Simulation summary

Crystal; Space group; System; Functional; Result; lab value
TlAgS; No. 62; -; HSE06+D3; formation energy -0.24 eV/atom; formation enthalpy -72.91 kJ/mol, or -0.2519 eV/atom (298 K, EMF)
scheelite-type KTcO4; I41/a; -; r2SCAN; electronic permittivity by r2SCAN 2.71; -
Rb2I6BrCl; P1; -; r2SCAN+rVV10; "density 4.20 g/cm³; cohesive energy 2.13 eV/atom"; -
ordered ZrBr₀.₅Cl₀.₅; No. 160; temperature: 900, doping: 20; r2SCAN; "conductivity mass with 10²⁰ electrons per cm³ at 900 K 1.53 mₑ; complexity factor with 10²⁰ electrons per cm³ at 900 K 3.4; peak power factor with electrons at 900 K for 10 fs along the best axis 49.1 μW/(cm K²); conductivity mass with 10²⁰ holes per cm³ at 900 K 0.92 mₑ; complexity factor with 10²⁰ holes per cm³ at 900 K 0.6"; -
double perovskite Ba₂HoSbO₆; -; temperature: 300; r2SCAN; "lattice thermal conductivity in its best direction at 300 K by the Boltzmann equation in r2SCAN 4.48 W/(m K); mean lattice thermal conductivity with one isotope of each element at 300 K by the Boltzmann equation in r2SCAN 4.49 W/(m K); share of the heat-carrying phonons' scattering that is by four-phonon collisions at 300 K by the Boltzmann equation in r2SCAN 24 %; free path beyond which half of the heat is carried at 300 K by the Boltzmann equation in r2SCAN 7.5 nm"; -
Os₂TiSi; No. 225; -; r2SCAN; volume 13.5 Å³/atom; -
GaWN₃; No. 9; temperature: 300, grain: 50; r2SCAN; "lattice thermal conductivity in its best direction at 300 K by the Boltzmann equation in r2SCAN 13.46 W/(m K); lattice thermal conductivity in its worst direction at 300 K by the Boltzmann equation in r2SCAN 9.86 W/(m K); ratio of the best direction's lattice thermal conductivity to the worst's at 300 K by the Boltzmann equation in r2SCAN 1.36; mean lattice thermal conductivity with one isotope of each element at 300 K by the Boltzmann equation in r2SCAN 11.58 W/(m K); mean width of the phonons, as a share of their frequency, at 300 K by the Boltzmann equation in r2SCAN 1.0 %; share of the lattice thermal conductivity that is tunnelling between modes at 300 K by the Boltzmann equation in r2SCAN 1 %"; -
NaBa₄Nb₃O₁₂; No. 160; -; HSE06; computed band gap 4.88 eV; -